{"compound": "Cr2C", "space_group": "R-3m", "system": "(11-20) surface, 6.9 Å film", "method": "WC", "electronic density of states near the Fermi level (within about 0.2 eV) [states/eV per atom]": 1.010, "spin polarization near the Fermi level [%]": 9.60, "largest local magnetic moment (spin contribution) [μB]": 1.582}
{"compound": "In₃Ga₂AlP₆", "space_group": "No. 6", "system": "neutral phosphorus vacancy (V_P) (site 1 of 6), 24-atom supercell, referenced to the pure elements", "method": "PBEsol+D3(BJ)", "remark": "doubtful: it includes the strain energy of another functional's geometry", "E_f [eV]": 2.8}
{"compound": "BaZnO₂ (barium zincate)", "space_group": "No. 33", "system": "(100) face, 12.6 Å slab", "method": "GAM", "electron affinity [eV]": 1.1}
{"compound": "Ag₂ZnAlTe₄", "space_group": "No. 5", "method": "DFT (PBEsol)", "electronic density of states near the Fermi level (within about 0.4 eV) [states/eV per atom]": 0.491}
{"compound": "Al5InGa2Te2Se6", "space_group": "Pm", "method": "PET-MAD-S 1.6+D3(BJ) (machine-learned potential)", "formation enthalpy [eV atom⁻¹]": -0.7}
{"compound": "Hf4C2AsTe", "space_group": "P-6m2", "system": "N substituting for C, 1 in 8", "method": "hybrid DFT (HSE06)", "electronic density of states near the Fermi level (within about 0.4 eV) [states/eV per atom]": 0.207}
{"compound": "La₃YZn₃Ga", "space_group": "No. 160", "method": "rVV10", "calculated energy band gap [eV]": 0.0}
{"compound": "Ga₂Se₂Te", "space_group": "No. 109", "system": "antimony on the selenium site (Sb_Se), sublattice concentration 1/12", "method": "DFT (r2SCAN)", "calculated largest eigenvalue gap in the neighborhood of the Fermi level [eV]": 1.298, "calculated energy gap between occupied and unoccupied states [eV]": 0.000}
{"compound": "Ir₂CuO₆(100) surface", "space_group": "No. 136", "system": "6.7 Å slab", "method": "DFT (PBEsol)", "surface energy [J/m^2]": 1.7}
{"compound": "Ta₂Te₂Se", "space_group": "No. 12", "system": "isolated sheet, 1 ML", "method": "SOGGA", "electronic density of states near the Fermi level (within about 0.2 eV) [states/eV per atom]": 0.478}
{"compound": "HfFe₆Ge₄Si₂", "space_group": "No. 191", "system": "zinc on the iron site (Zn_Fe), sublattice concentration 1/18", "method": "optB86b-vdW", "remark": "doubtful", "electronic density of states near the Fermi level (within about 0.4 eV) [states/eV per atom]": 0.817, "spin polarization near the Fermi level [%]": -8.73, "net spin magnetisation per cell [μB]": 3.1, "largest local magnetic moment (spin contribution) [μB]": 1.674}
{"compound": "Zn₅STe₄", "space_group": "No. 8", "system": "antimony on the zinc site (Sb_Zn) (next to 4 Te), sublattice concentration 1/25", "method": "DFT (PBEsol)", "ΔE_sub [eV]": 2.7}
{"compound": "TlInTiF₆", "space_group": "No. 8", "system": "sulfur on the fluorine site (S_F) (site 3 of 4), sublattice concentration 1/24", "method": "DFT (r2SCAN)", "ΔE_sub [eV]": 4.2}
{"compound": "Ir₂Co₄Pt", "space_group": "No. 44", "method": "PET-OMat-S (machine-learned potential)", "arithmetic mean of the Voigt and Reuss shear moduli [GPa]": 118.5, "Young's modulus E in the Hill approximation [GPa]": 271.7, "Poisson's ratio (Voigt–Reuss–Hill average)": 0.147, "v_L (polycrystal) [km s⁻¹]": 4.313, "polycrystalline transverse sound velocity [km s⁻¹]": 2.775, "Debye temperature from elastic constants [K]": 390.1}
{"compound": "W4NbMoGe4Si8", "space_group": "Amm2", "method": "SevenNet-0 (machine-learned potential)", "arithmetic mean of the Voigt and Reuss shear moduli [GPa]": 57.23, "Young's modulus E in the Hill approximation [GPa]": 156.0, "highest Γ-point phonon frequency of the simulation cell [cm-1]": 315.3, "mixing energy relative to W₂MoGe₂Si₄ and W₂NbGe₂Si₄ in the Fmm2 structure [meV/atom]": -2.158, "Poisson's ratio (Voigt–Reuss–Hill average)": 0.362, "v_L (polycrystal) [km s⁻¹]": 5.388}
{"compound": "HfZr2Se3TeS2", "space_group": "Cm", "method": "DFT-LDA", "electronic density of states near the Fermi level (within about 0.4 eV) [states/eV per atom]": 0.202}
{"compound": "TbNiBC", "space_group": "No. 129", "system": "cobalt on the nickel site (Co_Ni), sublattice concentration 1/8", "method": "DFT (PBEsol)", "cell length a [Å]": 3.507, "c [Å]": 7.463, "average bond length at the dopant site (4 nearest neighbors) [Å]": 2.030, "volume change per atom [%]": -0.192}
{"compound": "Hf2CBi", "space_group": "P63/mmc", "system": "(11-20) surface, 8.5 Å film", "method": "r2SCAN+SOC", "calculated energy band gap [eV]": 0.0}
{"compound": "RbBS₂", "system": "film, in (112̄0) orientation,, approx. thickness 8 Å, Na instead of the outermost Rb", "method": "sX-LDA", "electron affinity [eV]": 2.1}
{"compound": "Li₂MgI₄", "space_group": "No. 65", "system": "bromine on the iodine site (Br_I) (5-fold site), sublattice concentration 1/16", "method": "HISS", "calculated largest eigenvalue gap in the neighborhood of the Fermi level [eV]": 4.832, "calculated energy gap between occupied and unoccupied states [eV]": 4.832}
{"compound": "B8 aluminum arsenide", "system": "selenium on the aluminum site (Se_Al), sublattice concentration 1/18", "method": "DFT (PBEsol)", "remark": "doubtful", "ΔE_sub [eV]": 1.6}
{"compound": "Co₃Zn", "space_group": "No. 123", "system": "neutral cobalt antisite on the zinc site (Co_Zn), 32-atom supercell", "method": "BEEF-vdW", "electronic density of states near the Fermi level (within about 0.4 eV) [states/eV per atom]": 1.062, "spin polarization near the Fermi level [%]": -66.29, "net spin magnetisation per cell [μB]": 37.68, "largest local magnetic moment (spin contribution) [μB]": 1.664}
{"compound": "Sr₂AuN", "space_group": "No. 11", "method": "PET-OMat-S (machine-learned potential)", "V/N [Å3/atom]": 24, "experimental value": "Sr2AuN (Cmcm): volume 23.61 Å³/atom (diffraction)"}
{"compound": "Ca₃LaNi₈", "space_group": "No. 160", "system": "neutral calcium vacancy (V_Ca) (next to 1 Ca, 3 La and 12 Ni), 36-atom supercell", "method": "DFT (r2SCAN)", "electronic density of states near the Fermi level (within about 0.4 eV) [states/eV per atom]": 0.791}
{"compound": "MnGaSn", "space_group": "No. 139", "method": "DFT (r2SCAN)", "calculated energy band gap [eV]": 0.0}
{"compound": "Cr₂MoVN₄", "space_group": "No. 187", "system": "aluminum on the chromium site (Al_Cr), 25% Al doping", "method": "DFT (r2SCAN)", "cell length a [Å]": 2.783, "c [Å]": 10.41, "average bond length at the dopant site (6 nearest neighbors) [Å]": 1.993, "volume change per atom [%]": 0.525}
{"compound": "Ir5Pt", "space_group": "P4/mmm", "system": "(110) surface, 7.7 Å film", "method": "HISS", "remark": "doubtful", "electronic density of states near the Fermi level (within about 0.2 eV) [states/eV per atom]": 1.077}
{"compound": "IrCo₂(001) surface", "space_group": "No. 12", "system": "11.6 Å slab", "method": "SevenNet-l3i5 (machine-learned potential)", "surface energy [J/m^2]": 2.4}
{"compound": "Nb₂W₄C₃N₃", "space_group": "No. 156", "method": "DFT (r2SCAN)", "electronic density of states near the Fermi level (within about 0.4 eV) [states/eV per atom]": 0.251}
{"compound": "Nb₄GeC₂Sb", "space_group": "No. 187", "method": "DFT (r2SCAN)", "electronic density of states near the Fermi level (within about 0.4 eV) [states/eV per atom]": 0.437}
{"compound": "RhSb₃S₈", "space_group": "No. 166", "method": "PBEsol+DMFT", "largest screened d-shell local moment in the paramagnetic phase [μB]": 0.054, "maximum instantaneous local moment of a d shell [μB]": 1.202, "quasiparticle mass renormalisation": 1.008}
{"compound": "Ag7Zn2Ga2", "space_group": "Imm2", "system": "(010) surface, 5.9 Å film", "method": "DFT (r2SCAN)", "vacuum work function [eV]": 4.2}